First-principles data

Calculations on W3NbTa2 [Cmmm, #65] (ε_biax = +1% in the (001) plane) with r²SCAN yield a V/N of 17.0 Å³/atom.
Calculations on Sc4Y3N7 [Cm, #8] with HSE yield a calculated electronic band gap of 1.02 eV.
With r²SCAN, we obtain for a freestanding sheet of PbHfPBr an average DOS within approximately ±0.2 eV of the Fermi level of 0.372 states/eV per atom.
Calculations on brucite-type H2CdO2 with LDA yield a V/N of 9.2 Å³/atom. In the lab, H2CdO2 (Cm) shows a volume of 9.85 Å³/atom (diffraction).
Calculations on Al3PAs2 [P63mc, #186] with PBE0@PBE yield a calculated electronic band gap of 3.00 eV.
With GGA-PBE, we obtain for Al2Sc3N5 [R-3m, #166] (ε_biax = -1% in the (11-20) plane) a c of 37.29 Å, a ρ of 4.231 g cm⁻³, a nearest-neighbor distance averaged over all atoms of 2.141 Å, a minimum first-shell distance around Sc of 2.201 Å, a longest Sc bond length in the first coordination shell of 2.212 Å and a lattice strain perpendicular to the (11-20) planes of 0.497 %.
With GGA-PBE, we obtain for MgCuP [Pnma] a bulk modulus K of 94 GPa.
Calculations on Cu3Co [R-3m, #166] with r²SCAN (remark: doubtful: it includes the strain energy of another functional's geometry) yield a heat of formation of 0.07 eV per atom.